{"compound": "vanadium(II) fluoride", "space_group": "Fm-3m, cubic", "method": "LDA", "calculated band-gap energy [eV]": 0.00}
{"compound": "CABB", "space_group": "Fm-3m, cubic", "experiment": "band gap 2.19 eV (double perovskite, earlier high-pressure experiment)", "method": "HSE06", "calculated band-gap energy [eV]": 2.14}
{"compound": "211 MAX phase Nb₂AlC", "system": "+2.4% uniaxial strain parallel to [0001]", "method": "PBEsol", "mean transverse normal strain [%]": -0.645}
{"compound": "cubic potassium fluorosilicate", "space_group": "Fm-3m, cubic", "experiment": "volume 14.47 Å³/atom (diffraction)", "method": "PET-OMAD-S (machine-learned potential)", "volume per atom [A^3/atom]": 14.7}
{"compound": "zinc-blende AlAs", "space_group": "F-43m", "system": "-0.8% biaxial strain in the (111) plane", "experiment": "unstrained AlAs (F-43m): volume 22.67 Å³/atom (diffraction)", "method": "GFN1-xTB (tight binding)", "volume per atom [A^3/atom]": 21.5}
{"compound": "tetra-auricupride (AuCu)", "experiment": "volume 14.39 Å³/atom (diffraction)", "method": "r2SCAN", "volume per atom [A^3/atom]": 14.5}
{"compound": "w-boron nitride", "system": "+0.8% equibiaxial strain in (11-20)", "experiment": "unstrained BN (cubic, F-43m): Poisson's ratio 0.12 (polycrystal, 298 K); unstrained BN (w-BN (wurtzite), P63mc): Debye temperature 1460 K; unstrained BN (wurtzite, P63mc): longitudinal speed of sound 16000 m/s (orientational average, inelastic X-ray scattering), transverse speed of sound 11450 m/s (orientational average, inelastic X-ray scattering)", "method": "PBEsol", "Poisson's ratio from the Hill-averaged bulk and shear moduli": 0.114, "isotropic aggregate VP [km s⁻¹]": 15.88, "transverse sound velocity vt of the polycrystalline aggregate [km s⁻¹]": 10.48, "Debye temperature from elastic constants [K]": 1883}
{"compound": "silicon-II", "experiment": "Si (Fd-3m): shear modulus 66.2 GPa, Young's modulus 179 GPa", "method": "PET-OMAD-S (machine-learned potential)", "Hill-averaged shear modulus GH [GPa]": 46.18, "E_Hill [GPa]": 121.8, "elastic stiffness c11 [GPa]": 160.2, "elastic stiffness c12 [GPa]": 118.8, "elastic stiffness c13 [GPa]": 71.44, "elastic stiffness c33 [GPa]": 165.8}
{"compound": "AlAg", "space_group": "P4/nmm, tetragonal", "system": "keeping the TiAg lattice", "method": "WC", "density of states within about 0.2 eV of the Fermi energy [states/eV per atom]": 0.392, "avg. Fermi velocity vF [10⁵ m/s]": 8.909}
{"compound": "ferroelectric sodium nitrite", "experiment": "optical gap 3.14 eV (293 K)", "method": "r2SCAN", "calculated lowest direct bandgap [eV]": 2.954}
{"compound": "half-Heusler ZrCoAs", "method": "AM05", "elastic stiffness c44 [GPa]": 84.50, "Poisson's ratio from the Hill-averaged bulk and shear moduli": 0.272, "isotropic aggregate VP [km s⁻¹]": 6.093, "transverse sound velocity vt of the polycrystalline aggregate [km s⁻¹]": 3.413, "Debye temperature from elastic constants [K]": 449.3}
{"compound": "fluorite-type PtGa₂", "system": "under +1.12% shear between [110] and [001]", "method": "r2SCAN", "density of states within about 0.2 eV of the Fermi energy [states/eV per atom]": 0.356, "avg. Fermi velocity vF [10⁵ m/s]": 11.27, "orientationally averaged unscreened plasma frequency [eV]": 8.495, "direction-averaged resistivity scaling figure of merit (ρ0λ) [10⁻¹⁶ Ω m²]": 8.122, "strain energy Es [meV atom⁻¹]": 0.298, "shear stress [GPa]": 0.420}
{"compound": "β-tin", "space_group": "I4₁/amd, tetragonal", "system": "+1.5% equibiaxial strain in (001)", "method": "LDA", "density of states within about 0.2 eV of the Fermi energy [states/eV per atom]": 0.486, "avg. Fermi velocity vF [10⁵ m/s]": 12.67}
{"compound": "AlBN₂", "space_group": "Pm, monoclinic", "method": "rev-vdW-DF2", "volume per atom [A^3/atom]": 9.6}
{"compound": "cubic perovskite potassium calcium fluoride", "experiment": "KCaF3 (Pnma): band gap 10.86 eV", "method": "PBEsol", "calculated band-gap energy [eV]": 6.26}
{"compound": "NbRuRhAl", "space_group": "P4mm, tetragonal", "method": "PBEsol", "bulk elastic modulus [GPa]": 228}
{"compound": "zinc-blende aluminium phosphide", "system": "+2.4% equibiaxial strain in (001)", "experiment": "unstrained AlP (cubic, F-43m): density 2.4 g/cm³ (300 K)", "method": "PBEsol", "mass density [g/cm³]": 2.305, "⟨dNN⟩ [Å]": 2.386, "shortest P nearest-neighbour distance [Å]": 2.386, "longest P–neighbour distance in the first coordination sphere [Å]": 2.386, "lattice strain perpendicular to the (001) planes [%]": -2.556}
{"compound": "Sc₂InN₃", "space_group": "P-3m1, trigonal", "method": "PBEsol", "direction-averaged n(0)": 3.090, "optical birefringence (extraordinary minus ordinary)": -0.064}
{"compound": "TiSiN", "space_group": "I-4m2, tetragonal", "method": "RPBE", "E_f [eV/atom]": -0.41}
{"compound": "zhangpeishanite (BaFCl)", "system": "P = 6 GPa", "experiment": "BaFCl (P4/nmm) at ambient pressure: C11 71.9 GPa (sound velocities), C12 28.2 GPa (sound velocities), C13 31.9 GPa (sound velocities)", "method": "PBEsol", "Hill-averaged shear modulus GH [GPa]": 25.33, "E_Hill [GPa]": 68.38, "elastic stiffness c11 [GPa]": 108.5, "elastic stiffness c12 [GPa]": 54.12, "elastic stiffness c13 [GPa]": 63.98}
{"compound": "2H-SnS2", "space_group": "P-3m1", "experiment": "band gap 2.48 eV (2H polytype, hexagonal layered, single crystal, 0 K, FTIR optical absorption)", "method": "GW (G0W0@LDA)", "calculated band-gap energy [eV]": 1.99}
{"compound": "BaCd₃O₄", "space_group": "Pm-3m, cubic", "method": "PET-OMAD-S (machine-learned potential)", "remark": "doubtful: the cell and its end members may not have kept one structure", "mixing enthalpy with respect to Fm-3m CdO and Fm-3m BaO [meV atom⁻¹]": 184.3}
{"compound": "zinc-blende GaP", "space_group": "F-43m", "experiment": "volume 20.24 Å³/atom (diffraction)", "method": "PET-OMAD-S (machine-learned potential)", "volume per atom [A^3/atom]": 20.1}
{"compound": "Ru₃Rh", "space_group": "P-6m2, hexagonal", "method": "PBEsol", "direction-averaged resistivity scaling figure of merit (ρ0λ) [10⁻¹⁶ Ω m²]": 5.442, "in-plane ρλ product [10⁻¹⁶ Ω m²]": 4.855, "ρ × λ parallel to the c axis [10⁻¹⁶ Ω m²]": 7.178, "Poisson's ratio from the Hill-averaged bulk and shear moduli": 0.265, "isotropic aggregate VP [km s⁻¹]": 6.789, "transverse sound velocity vt of the polycrystalline aggregate [km s⁻¹]": 3.841}
{"compound": "half-Heusler yttrium platinum antimonide", "system": "P = 1.5 GPa", "experiment": "YPtSb (F-43m) at ambient pressure: band gap 0.16 eV (high-temperature resistivity)", "method": "LDA", "calculated lowest direct bandgap [eV]": 0.532}
{"compound": "ordered CdTe₀.₅S₀.₅", "space_group": "P-4m2, tetragonal", "method": "SCAN", "volume per atom [A^3/atom]": 29.8}
{"compound": "rock-salt NaF", "space_group": "Fm-3m", "experiment": "band gap 11.5 eV (approximate)", "method": "HSE06@PBE", "calculated band-gap energy [eV]": 8.44}
{"compound": "CsCl-type LuHg", "method": "PBEsol", "E_f [eV/atom]": -0.54}
{"compound": "TiW₂", "space_group": "P-3m1, trigonal", "method": "r2SCAN", "E_f [eV/atom]": -0.06}
{"compound": "Ag₂CuAl", "space_group": "I-4m2, tetragonal", "method": "PBE+D3", "remark": "doubtful", "avg. Fermi velocity vF [10⁵ m/s]": 10.18}
{"compound": "magnesium germanium nitride", "space_group": "P3m1, trigonal", "system": "+3% equibiaxial strain in (0001)", "method": "r2SCAN", "strain energy Es [meV atom⁻¹]": 20.98, "mean in-plane stress σ∥ (positive = tensile) [GPa]": 9.020}
{"compound": "V3CdN", "space_group": "Pm-3m", "method": "PET-OMat-S (machine-learned potential)", "Hill-averaged shear modulus GH [GPa]": 50.85, "E_Hill [GPa]": 139.4, "elastic stiffness c11 [GPa]": 268.1, "elastic stiffness c12 [GPa]": 136.4, "elastic stiffness c44 [GPa]": 42.75, "Poisson's ratio from the Hill-averaged bulk and shear moduli": 0.371}